Simulation summary

| Crystal | Space group | System | Functional | Remark | Result | expt. |
|---|---|---|---|---|---|---|
| stibivanite (Sb2VO5) | C2/c | spins ferromagnetic | r2SCAN meta-GGA | - | largest local spin magnetic moment μ_spin 1.039 μ_B | - |
| C34H44 | P-1 | at 0.5 GPa | rVV10 | doubtful: the cell isn't fully relaxed | V/N 7.9 Å3/atom | C34H44 (P-1) at ambient pressure: volume = 8.63 Å³/atom (223 K, diffraction) |
| Mo4GaPbC2 | P-6m2 | - | PET-MAD-S 1.6 (machine-learned potential) | - | Voigt–Reuss–Hill shear modulus 59.63 GPa; Young's modulus E in the Hill approximation 161.4 GPa; elastic stiffness constant C11 302.6 GPa; elastic stiffness constant C12 155.4 GPa; elastic stiffness constant C13 128.1 GPa; elastic stiffness constant C33 238.8 GPa | - |
| LaAg3Al2 | P6/mmm | - | vdW-DF-cx | - | DOS within ~0.2 eV of EF 0.536 states/eV per atom | - |
| TiNbMo6 | P4/mmm | +4.5% shear strain between [110] and [001] | DFT (PBEsol) | - | calculated E_gap 0.00 eV | - |
| RbYbBr3 | Pm-3m | - | DFT (PBEsol) | - | enthalpy of formation -2.12 eV atom⁻¹ | - |
| Mn5B3 | I4/mcm | - | r2SCAN meta-GGA | - | bulk modulus K 194 GPa | - |
| ordered PbCd2Se1.5Te1.5 | Cm | at 4.5 GPa | B3PW91 | - | calculated E_gap 1.48 eV | - |
| BaMn2PAs | I4mm | - | MACE-MPA-0 (machine-learned potential) | - | enthalpy of formation -0.70 eV atom⁻¹ | - |
| Cd3ZnSSe3 | P3m1 | +1.5% uniaxial strain along [1-100] | PBE0-1/3 | - | calculated direct gap Eg,dir 2.760 eV | - |
| InGaSe3 | P63/mmc | - | r2SCAN meta-GGA | - | D_calc 5.616 g/cm^3; mean distance to the closest neighbouring atom 2.597 Å; unit cell dimension a 4.188 Å; cell length c 16.41 Å; mean first-shell distance at the Se site 2.678 Å | - |
| Pd6SbTe2 | I4mm | - | HSE12 | - | V/N 19.0 Å3/atom | - |
| ScGa3Al2N6 | C222 | - | PET-OMAD-S (machine-learned potential) | - | enthalpy of formation -1.05 eV atom⁻¹ | - |
| Ti3GaN2 | P63/mmc | - | HSE06 hybrid DFT | - | enthalpy of formation -1.47 eV atom⁻¹ | - |
| LiGe2 | R-3m | - | rSCAN | - | DOS within ~0.2 eV of EF 0.316 states/eV per atom; Fermi velocity averaged over the Fermi surface 7.234 10⁵ m/s | - |
| Sn5SSe3Te | R3m | on the lattice of Pb5SSe3Te | r2SCAN meta-GGA | - | calculated E_gap 0.39 eV | - |